Calculated properties

* ordered Ta₀.₅Nb₀.₅N (No. 6): PET-OMat-S (machine-learned potential) atomic volume 11.7 Å³ per atom
* rock-salt ScN (Fm-3m), +4.5% biaxial strain in the (001) plane: DFT (PBEsol) lowest zone-centre optic mode frequency (negative when imaginary) 135.6 1/cm
* spinel MgGa₂O₄ (No. 227): DFT (PBE) theoretical energy band gap 3.13 eV
* ordered MgS₀.₂Te₀.₈ (No. 160): PBEsol0 theoretical energy band gap 3.28 eV
* FeMnCuNi (No. 47), on the lattice of FeMnPdNi: PW91 net spin moment 1.78 μB per atom
* Ba₃Al₂Si₂ (No. 71): DFT (PBEsol) atomic volume 30.4 Å³ per atom [lab value: volume = 29.86 Å³/atom (diffraction)]
* ordered NbWS₂.₅Se₁.₅ (No. 156): GFN1-xTB (tight binding) atomic volume 17.3 Å³ per atom
* ScInGa₂O₆ (No. 146): DFT (r2SCAN) m_e* 0.32 mₑ
* ordered Cs₂Hg₀.₅Cd₀.₅Te (No. 166), -1% biaxial strain in the (0001) plane: DFT (PBE) strain energy per atom 0.861 meV per atom, ⟨σ_∥⟩ (tension positive) -0.256 GPa
* OsPBi (No. 31): PET-MAD-S 1.6 (machine-learned potential) E_f -0.06 eV/atom
* In₂GaN₃ (No. 8), -1.5% biaxial strain in the (010) plane: DFT (PBEsol) cell parameter a 12.42 Å, cell parameter along the b axis 3.449 Å, cell parameter along the c axis 7.987 Å, mass density 6.856 g cm⁻³, nearest-neighbor distance averaged over all atoms 2.019 Å, shortest In–neighbor distance in the first coordination shell 2.105 Å
* OsSbS (P21/c), +3% uniaxial strain along [100]: DFT (LDA) theoretical energy band gap 1.07 eV [lab value: unstrained OsSbS (P21/c): band gap = 1.2 eV (powder, 300 K, handbook value)]
* ordered Cd₀.₇₅Hg₀.₂₅Se (No. 215): DFT (LDA) bulk elastic modulus 56 GPa
* Nb₂MnFe₃Si₃ (No. 46): DFT (PBE) E_f -0.49 eV/atom
* CoNi2Cu (R3m), +1.2% uniaxial strain along [11-20]: EAM (force field) strain energy per atom 0.960 meV per atom, longitudinal stress in uniaxial tension (+) or compression (−) 2.233 GPa
* ordered CdSe₀.₂Te₀.₈ (No. 82): DFT (PBEsol) m_e* 0.05 mₑ
* Sc2CS (P3m1), -2.25% biaxial strain in the (0001) plane, other dimensions held: DFT (PBE) strain energy per atom 11.75 meV per atom, ⟨σ_∥⟩ (tension positive) -4.099 GPa
* θ-Al₂O₃: DFT (r2SCAN) highest phonon frequency at q = 0 for the cell used in the calculation 843.4 1/cm
* GaN: DFT (PBEsol) cell parameter a 3.182 Å, cell parameter along the c axis 5.184 Å, mass density 6.117 g cm⁻³, nearest-neighbor distance averaged over all atoms 1.945 Å, d_min(Ga–any atom) 1.945 Å [lab value: a = 3.19, c = 5.177 Å (hexagonal, polycrystal, powder X-ray diffraction), density = 6.07 g/cm³ (hexagonal)]
* In₂GaAsSb₂ (No. 44), +2.4% biaxial strain in the (010) plane: DFT (PBEsol) atomic volume 31.3 Å³ per atom
* cubic ZrN: DFT (LDA) bulk elastic modulus 280 GPa [lab value: bulk modulus = 248 GPa]
* La₂Ti₃AuSi₄ (No. 115): SevenNet-0 (machine-learned potential) bulk elastic modulus 108 GPa
* Mn₂HgTe₃ (No. 119): PET-OMat-S (machine-learned potential) (remark: not the ground state) bulk elastic modulus 32 GPa
* SrFe₂ZrO₆ (No. 155): DFT (r2SCAN) net spin moment 0.00 μB per atom